Calculated properties

With PET-OMat-S (machine-learned potential), we obtain for CdCo3O4 [P-4m2] (remark: not the ground state) a cell volume per atom of 13.3 Å^3/atom. With MACE-MPA-0 (machine-learned potential), we obtain for EuOH [R-3m] a cell volume per atom of 14.1 Å^3/atom. With r²SCAN+D3(BJ), we obtain for SbAsTeSe2 [Cm] a cell volume per atom of 27.9 Å^3/atom. Calculations on MgZrAuAg [F-43m, cubic] with HSE yield a cell volume per atom of 18.8 Å^3/atom. As measured, ZnAs2 (P21/c) has a volume of 23.29 Å³/atom (diffraction). With GGA-PBEsol, we obtain for zinc diarsenide (ZnAs2) [I4122, tetragonal] a cell volume per atom of 20.8 Å^3/atom. Calculations on Ga3BN2As2 [Cm] with OFR2 yield a cell volume per atom of 14.5 Å^3/atom. With PET-OMat-S (machine-learned potential), we obtain for Ga4AlN2As3 [R3m, rhombohedral] a cell volume per atom of 18.4 Å^3/atom. With GGA-PBEsol, we obtain for NbInSn [Cmcm, orthorhombic] a cell volume per atom of 20.3 Å^3/atom. Calculations on HfMn3CuZn [R3m, rhombohedral] with MACE-MPA-0 (machine-learned potential) yield a cell volume per atom of 13.4 Å^3/atom. Calculations on In4AlP5 [R3m, rhombohedral] with HSE yield a cell volume per atom of 24.6 Å^3/atom. Calculations on IrPtCu2Al4 [P3m1, trigonal] with PET-OMat-S (machine-learned potential) yield a cell volume per atom of 14.9 Å^3/atom. With HSE, we obtain for Pt3Ag2Cu [P-3m1, trigonal] a cell volume per atom of 15.3 Å^3/atom. Experiment gives TaC (Fm-3m) a volume of 11.04 Å³/atom (diffraction). With HSE12s, we obtain for rock-salt tantalum carbide a cell volume per atom of 11.0 Å^3/atom. With PET-OMAD-S+D3(BJ) (machine-learned potential), we obtain for Mg2Hg3Zn3S8 [P3m1, trigonal] a cell volume per atom of 21.6 Å^3/atom. With GGA-PBEsol, we obtain for Al3NP2 [Imm2, orthorhombic] a cell volume per atom of 16.4 Å^3/atom. As measured, ZnS (16-layer polytype, P63mc) has a volume of 19.78 Å³/atom (diffraction). With r²SCAN+D3(BJ)-ATM, we obtain for ZnS [P3m1] a cell volume per atom of 19.4 Å^3/atom.